Calculated properties

Measurements on Zr (P63/mmc) find a work function of 4.05 eV (photoelectric measurement). Within WC, the Zr(001) surface (Fm-3m) (film thickness 8.9 Å) is found to have a vacuum work function of 3.97 eV.

Within SCAN, the FeB-type TiB(001) surface (film thickness 9.1 Å) is found to have a vacuum work function of 3.75 eV.

Within DFT (PBEsol), the MoW2Si6(001) surface (C222) (film thickness 19.9 Å) is found to have a vacuum work function of 4.33 eV.

the ordered K0.5Na0.5Au(110) surface (P4/mmm) (film thickness 10.7 Å) was studied in DFT (PBE), where its vacuum work function equals 2.81 eV.

the MoWGeSi3(110) surface (P4mm) (film thickness 4.6 Å) was studied in DFT (PBEsol), where its vacuum work function equals 4.42 eV.

The (010) surface of WGeSi (Cm) (9.2 Å film) was studied in DFT (PBEsol), where its vacuum work function equals 4.47 eV.

the B1 ScS(110) surface (film thickness 7.3 Å) was studied in r2SCAN+rVV10, where its vacuum work function equals 3.12 eV.

A slab cut parallel to the (0001) plane of Te (~14 Å thick, outermost Te replaced by Se) was studied in HSEsol (remark: doubtful: this k-mesh is coarse for a metal), where its vacuum work function equals 5.25 eV.

the Sn2CuAu(010) surface (Pnnm) (film thickness 10.9 Å) was studied in DFT (PBEsol), where its vacuum work function equals 4.46 eV.

the TiHfGe2Si2(100) surface (C2) (film thickness 4.4 Å) was studied in DFT (PBEsol), where its vacuum work function equals 4.28 eV.

The (001) surface of TiMo (P21/m) (10.1 Å film) was studied in DFT (PBE), where its vacuum work function equals 3.41 eV.

Measurements on NiSi (Pnma) find a work function of 4.84 eV (approximate value). The (001) surface of B20 NiSi (P213) (6.7 Å film) was studied in DFT-LDA, where its vacuum work function equals 4.73 eV.

the FeB-type NiY(001) surface (Pnma) (film thickness 5.4 Å) was studied in r2SCAN meta-GGA, where its vacuum work function equals 2.97 eV.

The (100) surface of NbWMoSi6 (Fmm2) (6.8 Å film) was studied in DFT (PBEsol), where its vacuum work function equals 4.18 eV.

Within DFT (PBE), the MoGeSi(110) surface (I4mm) (film thickness 6.9 Å) is found to have a vacuum work function of 4.18 eV.

A slab cut parallel to the (10-11) plane of Al2Li3 (thickness ≈ 11 Å, indexed as {411} in the underlying cubic cell) was studied in rSCAN, where its vacuum work function equals 3.39 eV.

In experiments on the (111) surface of Au (Fm-3m), the work function is 5.5 eV ((111) face, two-photon photoemission). Within DFT (PBEsol), the Au(111) surface (film thickness 7.1 Å) is found to have a vacuum work function of 5.30 eV.

the NiIrSi2(010) surface (Pmc21) (film thickness 6.0 Å) was studied in DFT (PBE), where its vacuum work function equals 4.81 eV.

Within PBE+D3, the (10-10) surface of GaAl (R-3m) (10.1 Å film) is found to have a vacuum work function of 4.11 eV.

Within DFT (PBEsol), the NiPd(100) surface (C2/m) (film thickness 4.3 Å) is found to have a vacuum work function of 5.21 eV.

the Cu2Sb-type Fe2As(100) surface (film thickness 7.3 Å) was studied in DFT (PBE), where its vacuum work function equals 4.53 eV.

Within DFT (PBE), the AlZnSrSi2(11-20) surface (P3m1) (film thickness 6.2 Å) is found to have a vacuum work function of 3.46 eV.

A slab cut parallel to the (0001) plane of Sb (thickness ≈ 15 Å) was studied in DFT (PBEsol), where its vacuum work function equals 4.25 eV.

Within DFT (PBE), the (100) surface of PtPdGeSi (Pmn21) (7.2 Å film) is found to have a vacuum work function of 4.67 eV.